With DFT-LDA, we obtain for WMoO6 (space group Imma) (+1.2% uniaxial strain along [001]) an average volume per atom of 13.7 Å^3/atom. Calculations on cubic PbTiO3 (space group Pm-3m) with GGA-PBE yield an average volume per atom of 12.5 Å^3/atom. Experimentally, PbTiO3 (P4mm) has a volume of 12.62 Å³/atom (298 K, diffraction). With rev-vdW-DF2, we obtain for GeO (space group P4/nmm) an average volume per atom of 14.3 Å^3/atom. Calculations on ZnBa3P2O (space group P4/mmm) with GGA-PBE yield an average volume per atom of 31.5 Å^3/atom. With GGA-PBEsol, we obtain for Ti2PbBaO6 (space group Pm) (-1.5% biaxial strain in the (001) plane) an average volume per atom of 12.3 Å^3/atom. With GGA-PBE, we obtain for CsFeTe2 (space group C2/c) an average volume per atom of 39.7 Å^3/atom. With GGA-PBE, we obtain for MoZrN2 (space group R-3m) (-1.5% biaxial strain in the (10-10) plane) an average volume per atom of 11.0 Å^3/atom. With DFT-LDA, we obtain for Nb2Hf3N5 (space group R-3m) (at 3 GPa) an average volume per atom of 10.7 Å^3/atom. Calculations on Ag with r2SCAN meta-GGA yield an average volume per atom of 17.3 Å^3/atom. Measurements on Ag (Fm-3m) find a volume of 16.87 Å³/atom (diffraction). Calculations on quartz-type GaPO4 with PET-OMAD-S (machine-learned potential) yield an average volume per atom of 13.0 Å^3/atom. When it is measured, the volume is 12.60 Å³/atom (173 K, diffraction). Calculations on ZnMg5O6 (space group P31m) with GGA-PBEsol yield an average volume per atom of 11.9 Å^3/atom. With RPBE+U, we obtain for calcite-type MnCO3 (remark: not the ground state) an average volume per atom of 11.3 Å^3/atom. In the lab, it shows a volume of 10.32 Å³/atom (diffraction). Calculations on Mn3Fe (space group Pmmm) with WC (remark: doubtful) yield an average volume per atom of 10.3 Å^3/atom. With PET-OMAD-S (machine-learned potential), we obtain for ordered Hf0.75Ti0.25O2 (space group Amm2) an average volume per atom of 10.6 Å^3/atom. Calculations on SbNbBi2Br2 (space group P-6m2) with PBE+D3(BJ) yield an average volume per atom of 25.9 Å^3/atom. Calculations on ordered Sn0.75Si0.25 (space group P-6m2) with PET-MAD-S 1.6 (machine-learned potential) yield an average volume per atom of 31.3 Å^3/atom.